Crystal, Space group, System, Method, Remark, Result, experimental value
Fe2PtNi intermetallic, No. 65, uniaxial [001] strain of -1%, PET-OMat-S (machine-learned potential), -, volume 12.6 Å³/atom, -
hafnium titanium sulfide (HfTiS4), -, "ultrathin sheet, with the lattice vectors of HfTiSe4", DFT-LDA, -, calculated band gap 0.67 eV, -
cobalt nickel silicide (Co3Ni2Si10), No. 166, -, PET-OMat-S (machine-learned potential), -, lowest optical phonon at the zone centre (negative if imaginary) 64.84 cm⁻¹, -
CoPtAsI, P3m1, -, SevenNet-0 (machine-learned potential), -, volume 19.6 Å³/atom, -
mercury zinc selenide (HgZnSe2), No. 156, +1.6% biaxial strain parallel to (10-10), r²SCAN, -, volume 26.4 Å³/atom, -
Ge5C7, No. 8, -, GFN1-xTB (tight binding), -, density of states within about 0.4 eV of the Fermi level 0.189 states/eV per atom, -
CaCeRu2O6, R32, at 2 GPa, GGA-PBEsol, -, magnetic moment 0.19 μB/atom, -
barium zirconium hafnium oxide (Ba3ZrHf2O9), No. 123, -, GGA-PBE, -, calculated smallest direct gap 3.555 eV, -
La2O3, P-3m1, "+2.4% biaxial strain in the (10-10) plane, other dimensions held", HSE06@PBE, -, calculated smallest direct gap 5.840 eV, "La2O3 (C-form, Ia-3): optical gap = 5.6 eV (film, onset of strong absorption, UV absorption edge)"
NaAu3Se2, P-3m1, -, MACE-MPA-0 (machine-learned potential), -, formation energy -0.29 eV/atom, -
cubic HfO2, -, -, GGA-PBEsol, -, density 10.88 g/cm³; lattice constant a 5.047 Å; mean distance from the Hf site to its 8 nearest neighbours 2.185 Å, "density = 10.43 g/cm³ (cubic), a = 5.11 Å (cubic)"
spinel LiTi2O4, Fd-3m, +3% biaxial strain in the (001) plane, GGA-PBE, -, "density of states within about 0.4 eV of the Fermi level 0.356 states/eV per atom; energy relative to the unstrained cell 11.44 meV/atom; mean in-plane stress, positive in tension 5.646 GPa", -
copper telluride (CuTe), No. 186, -, GGA-PBEsol, doubtful, lattice constant c 20.85 Å, -
Cd4SSe2Te, No. 156, -, PET-OMat-S (machine-learned potential), -, bulk modulus 43 GPa, -
bismuth vanadium selenide (BiVSe4), No. 187, -, DFT-LDA, doubtful: the cell isn't fully relaxed, volume 22.4 Å³/atom, -
KBaHfNbO6, F-43m, -, GGA-PBEsol, -, static dielectric constant 68.7, -
rhombohedral LaFeO3, No. 167, -, MS2, -, largest spin moment on one atom 3.883 μB, "LaFeO3 (orthorhombic perovskite, Pnma): ordered moment = 3.9 μB (for Fe)"
Cd6Zn2S3Se5, No. 160, -, r2SCAN+SOC, -, calculated band gap 0.00 eV, -
rubidium barium vanadium oxide (RbBaVO3), No. 64, -, r²SCAN, -, magnetic moment 0.00 μB/atom, -
LiFePO4, No. 148, -, LDA+U, not the ground state, magnetic moment 0.00 μB/atom, "LiFePO4 (orthorhombic olivine, Pnma): saturation moment per atom = 0.6286 μB (single crystal, in a saturating field, 5 K, pulsed-field magnetization)"
scandium aluminum nitride (Sc2AlN3), No. 164, with the lattice vectors of Sc2GaN3, HSEsol, -, calculated band gap 1.44 eV, -
WMoS4, P-6m2, +3.6% uniaxial strain along [0001], PET-OMat-S+D3(BJ) (machine-learned potential), -, volume 18.1 Å³/atom, -
TiReSe3Te, P3m1, at 6 GPa, rev-vdW-DF2, -, density of states within about 0.2 eV of the Fermi level 0.894 states/eV per atom, -
Ag2PbGeTe4, Ama2, "-2.4% biaxial strain in the (001) plane, other dimensions held", r²SCAN, -, mean distance to the nearest neighbour 2.696 Å; shortest distance from Pb to its first shell of neighbours 3.169 Å; longest distance from Pb to its first shell of neighbours 3.884 Å, -
hafnium titanium tantalum silicide (HfTiTa2Si8), No. 6, -, LAK, -, density of states within about 0.4 eV of the Fermi level 0.374 states/eV per atom, -
Hf2Ag intermetallic, No. 139, -, MACE-MPA-0 (machine-learned potential), without LO-TO splitting, highest zone-center phonon 147 cm-1, -
CuBiSeCl2, No. 63, "+2.4% equibiaxial strain in (001), other strain components zero", r2SCAN+D3(BJ), -, mean distance to the nearest neighbour 2.608 Å; shortest distance from Cl to its first shell of neighbours 2.790 Å; longest distance from Cl to its first shell of neighbours 2.919 Å, -
cubic CaMoO3, -, -, PET-MAD-S 1.6 (machine-learned potential), -, shear modulus (Hill average) 59.97 GPa; Young's modulus (Hill average) 162.8 GPa; elastic constant C11 344.7 GPa; elastic constant C12 112.6 GPa; elastic constant C44 37.26 GPa; Poisson's ratio (Hill average) 0.357, -
titanium zirconium molybdenum carbide (Ti2ZrMoC4), No. 12, -, MACE-MPA-0 (machine-learned potential), -, bulk modulus 278 GPa, -
PbHgSSe, Pmm2, at 3 GPa, GGA-PBEsol, -, volume 23.4 Å³/atom, -
yttrium aluminum nitride (Y3AlN4), No. 156, with the lattice vectors of In3AlN4, GGA-PBEsol, -, elastic constant C33 250.8 GPa; elastic constant C44 12.91 GPa; Poisson's ratio (Hill average) 0.445; longitudinal speed of sound in a polycrystal 6.619 km/s; transverse speed of sound in a polycrystal 2.079 km/s; elastic Debye temperature 291.1 K, -
rock-salt NbN, -, -, DFT-LDA, doubtful: it includes the strain energy of another functional's geometry, formation energy -1.42 eV/atom, NbN (hexagonal): formation enthalpy = -55.9 kcal/mol (298 K)